DFT results

cubic perovskite ZrPbO3 by r²SCAN -> calculated direct band gap 2.856 eV
GaB5As6 (Pmm2) by DFT-LDA -> calculated direct band gap 0.399 eV
LiMgF3 (Cmcm) by GGA-PBE -> calculated direct band gap 7.070 eV
α-cristobalite GaPO4, -1.6% uniaxial strain along [010] by B3LYP -> calculated direct band gap 6.774 eV [observed: unstrained GaPO4 (P3121): band gap 7.1 eV]
SnPbCs2Br6 (P4/mmm), +3.6% uniaxial strain along [100] by AM05 -> calculated direct band gap 1.015 eV
Al8P7Sb (Cm) by SCAN -> calculated direct band gap 0.806 eV
zinc blende GaN (F-43m), +3% biaxial strain in the (110) plane, other dimensions held by GW (G0W0@PBEsol) -> calculated direct band gap 2.261 eV [observed: unstrained GaN (zincblende, F-43m): band gap 3.3 eV (0 K)]
BN (P-6m2), at 1.5 GPa by HSE06@PBE -> calculated direct band gap 5.740 eV [observed: BN (hexagonal (h-BN), P63/mmc): smallest direct gap 6.45 eV (film, doped, 300 K, photocurrent excitation spectroscopy)]